With DFT-r2SCAN, we obtain for SnAu intermetallic (space group R-3m) a volume of 22.8 Å³ per atom. As measured, SnAu (P63/mmc) has a volume of 22.35 Å³/atom (diffraction).

Calculations on C8H18N2Te4 (space group C2/m) with HSE06+D3(BJ) yield a computed smallest direct gap of 1.482 eV and a hole mass (harmonic mean over directions) of 0.809 m_e.

Calculations on Ge2N2O (space group Imm2) (+2% biaxial strain in the (100) plane, other dimensions held) with r2SCAN+rVV10 yield an electron effective mass of 0.32 electron masses.

Calculations on strontium vanadium oxide (SrV2O4) (space group Cmcm) with DFT-PBEsol (remark: without LO-TO splitting) yield a highest zone-center phonon of 571 cm⁻¹.

With MACE-MPA-0 (machine-learned potential), we obtain for LuInC3N6 (space group R3) a bulk modulus of 92 GPa.

With DFT-HSE06, we obtain for InB2N3 (space group P63/m) a computed band gap of 3.12 eV.

Calculations on C6H10Br2N2Pt (space group P2_1/c) (at 4 GPa) with r2SCAN+D3(BJ) (remark: doubtful: the cell isn't fully relaxed) yield a hole mass (harmonic mean over directions) of 2.068 m_e.

With DFT-HSE06, we obtain for Cs2AuCuTe2 (space group C2/m) a computed band gap of 2.41 eV.

With DFT-r2SCAN, we obtain for Sr3Al2Cd4 intermetallic (space group C2/m) (remark: without LO-TO splitting) a highest zone-center phonon of 242 cm⁻¹.

With optB88-vdW+SOC, we obtain for LaCoZn3 intermetallic (space group Pm-3m) (at 15 GPa) (remark: doubtful) a magnetic moment of 0.00 μB per atom.

Calculations on Sr5Bi2OTe (space group P4/mmm) (at 1.5 GPa) with DFT-PBEsol yield a volume of 31.3 Å³ per atom.

Calculations on LuYO4 (space group Cm) with MACE-MPA-0 (machine-learned potential) yield a bulk modulus of 160 GPa.

Calculations on TiMo3 intermetallic (space group Immm) with DFT-r2SCAN yield a lattice constant a of 3.163 Å, a lattice constant b of 4.419 Å, a lattice constant c of 8.967 Å, a density of 8.896 g/cm³ and a mean distance to the nearest neighbour of 2.699 Å.

Calculations on titanium germanide (TiGe2) (space group I4/mmm) with OFR2 yield a density of states within about 0.2 eV of the Fermi level of 0.908 states/eV per atom and a mean Fermi velocity of 4.337 10⁵ m/s.

Calculations on BiSbO4 (space group Cmc2_1) with DFT-PBEsol yield a lowest optical phonon at the zone centre (negative if imaginary) of 55.01 cm⁻¹, a mean electronic relative permittivity of 5.586 and a long-wavelength refractive index (mean over directions) of 2.364.

With r2SCAN+rVV10, we obtain for MgBi2O4 (space group C2/m) (remark: doubtful) an electron effective mass of 0.69 electron masses.

Calculations on PbBiSe2F (space group P4/nmm) with DFT-r2SCAN yield an electron effective mass of 0.19 electron masses.

With PET-OMat-S (machine-learned potential), we obtain for TaTi2W3Al2 intermetallic (space group C2) (remark: without LO-TO splitting) a highest zone-center phonon of 322 cm⁻¹.

With mTASK, we obtain for CrAu5 (space group C2/m) a density of states within about 0.4 eV of the Fermi level of 0.286 states/eV per atom and a largest spin moment on one atom of 4.156 μB.

With AM05, we obtain for Hg3Zn5S7Se (space group P3m1) a computed band gap of 0.55 eV.

With rSCAN, we obtain for L10 CoPt (space group P4/mmm) a density of states within about 0.2 eV of the Fermi level of 0.781 states/eV per atom, a mean Fermi velocity of 4.429 10⁵ m/s, a spin polarisation near the Fermi level of -65.29 % and a largest spin moment on one atom of 2.227 μB. In experiments on it, the ordered moment is 1.7 μB (for Co, on a powder).

With MS-B86bl, we obtain for Ti2ZrSe2Te4 (space group P3m1) (-1.6% biaxial strain in the (0001) plane) a density of states within about 0.2 eV of the Fermi level of 0.533 states/eV per atom.

With DFT-PBEsol, we obtain for BeZnPb2As4 (space group I-42m) a reflectance at 589 nm of 42.40 %, a refractive index at 589 nm of 3.447, an extinction coefficient at 589 nm of 2.041, a refractive index at 193 nm of 0.981 and an extinction coefficient at 193 nm of 2.202.

With HSE12s, we obtain for Sr3Tl intermetallic (space group P4/mmm) (on the lattice of Sr3Al) (remark: doubtful) a density of states within about 0.2 eV of the Fermi level of 0.646 states/eV per atom and a mean Fermi velocity of 4.151 10⁵ m/s.